Computed values

formula & space group & theory & volume [Å³/atom] & measured \\
\hline
CSeTeTi$_2$ & Cmcm, No. 63 & rev-vdW-DF2 & 21.2 & - \\
LaNi2P2 & I4/mmm & DFT-r2SCAN & 15.4 & volume = 15.47 Å³/atom (diffraction) \\
zinc-blende CdS & F-43m & DFT-r2SCAN & 25.5 & volume = 24.81 Å³/atom (diffraction) \\
MoGeSi & I4mm & PET-OMAD-S (machine-learned potential) & 14.0 & - \\